Sr$_3$SiO$_5$ (strontium oxyorthosilicate) (space group P4/ncc) by HSE06 => calculated direct band gap 5.51 eV, bandgap calculated with spin–orbit coupling (SOC) 5.49 eV, D$_{calc}$ 4.63 g/cm³, decomposition energy (negative if stable) 6 meV per atom
PbPo$_2$ (space group I4/mcm) by r2SCAN+rVV10 => enthalpy of formation -0.17 eV per atom
DyTiSbO$_6$ (space group P312) by HSE06 (remark: 4f levels left out) => calculated band gap 4.62 eV
3R-CuRhO$_2$ by a fit to the RPA's screening (on r2SCAN's bands) => screening wavenumber 1.41 Å⁻¹
ScWO$_4$ (space group P$\bar{1}$) by r2SCAN+U => enthalpy of formation -2.90 eV per atom
BaPt2 (space group Fd-3m) by r2SCAN => shear modulus 42 GPa, Young's modulus 112 GPa
double perovskite Ba$_2$CaIrO$_6$ by r2SCAN => enthalpy of formation -2.39 eV per atom
Cs$_2$UO$_4$ (caesium uranate) (space group I4/mmm) by r2SCAN+rVV10 => D$_{calc}$ 6.65 g/cm³, decomposition energy (negative if stable) -107 meV per atom, energy of cohesion 5.59 eV per atom [experiment: density 6.57 g/cm³ (ceramic, 298 K, theoretical density from X-ray lattice parameters, hot-pressed sample, powder XRD)]
BaPdIn (space group Pbcm), (210) facet by r2SCAN => work function Φ 2.55 eV
CuCr$_2$S$_4$ (copper thiochromite) (space group Fd$\bar{3}$m), (100) facet by r2SCAN => γ$_{surf}$ 0.74 J/m2
Mo$_3$PdPtN (space group P2$_1$3), neutral N vacancy (VN), N-rich by r2SCAN => E$_{form}$ 2.75 eV
Mg$_3$O(OH)$_4$ (space group P$\bar{3}$m1) by HSE06 => calculated direct band gap 5.84 eV
rock-salt niobium(IV) carbide (space group Fm$\bar{3}$m), beryllium dissolved at low concentration by r2SCAN => enthalpy of solution of Be substituting for C 1.68 eV, ΔH$_{sol}$(Be on C site) at saturation 2.12 eV, Be_C defect relaxation volume ΔV$_{rel}$ 4.0 Å^3
PtAu$_2$ (space group I4/mmm), (001) facet by the study of adsorption in HSE06+D4 (starting from r2SCAN's structures) => HSE06+D4 adsorption energy of hydrogen -0.116 eV, CO adsorption energy (HSE06+D4) -0.78 eV, HSE06+D4 adsorption energy difference ΔE_H* − ΔE_CO* 0.66 eV
SmScO3 (space group Pnma) by r2SCAN+rVV10 => D$_{calc}$ 6.43 g/cm³, decomposition energy (negative if stable) -40 meV per atom
Sb$_2$O$_2$S (space group Pnnm) by r2SCAN, harmonic => softest optical mode frequency at the Γ point (r2SCAN, negative for an unstable mode) -123 cm⁻¹, highest optical phonon frequency at the Gamma point calculated with r2SCAN without LO/TO splitting 634 cm⁻¹, r2SCAN minimum phonon frequency ω$_{min}$ over cell-doubling modes (< 0 if imaginary) -118 cm⁻¹, largest-magnitude imaginary frequency in the r2SCAN phonon spectrum (shown as negative, 0 if none) -123 cm⁻¹, maximum phonon wavenumber at the r2SCAN level 634 cm⁻¹
TaTe$_5$ (space group Cmcm) by vdW-DF3-opt2 => D$_{calc}$ 7.46 g/cm³, decomposition energy (negative if stable) 52 meV per atom, Fermi-level density of states 0.49 per eV per atom
La3Au3Sb4 (space group I-43d), (110) surface by r2SCAN (remark: may be polar) => γ$_{surf}$ 0.96 J/m2
LiLuF4 (space group I41/a) by PBEsol ΔSCF, scaled to measurement => estimated E$_{abs}$ (Ce³⁺, lowest 4f→5d) 4.13 eV
orthorhombic LuFeO$_3$, (121) facet by PET-MAD => ΔE$_{ads}$ of undissociated H$_2$ (relaxed and computed with an ML potential) -0.35 eV
Ba2LaRuO6 (space group No. 12), (111)-oriented surface by r2SCAN => γ$_{surf}$ 0.96 J/m2
ScNi$_3$Si$_2$ (space group C2/m), (11$\bar{3}$) facet by BEEF-vdW, on RPBE's structures => BEEF-vdW adsorption energy of OH -1.16 eV, E$_{ads}$(Cl) from BEEF-vdW -1.77 eV, BEEF-vdW adsorption energy difference E$_{ads}$(Cl) − E$_{ads}$(OH) -0.62 eV
Ba$_2$HfO$_4$ (space group I4/mmm), no spin by r2SCAN => atomic volume 16.7 Å3/atom
Ca$_4$ZrTi$_3$Si$_4$O$_{20}$ (space group P$\bar{1}$) by r2SCAN => calculated band gap 3.59 eV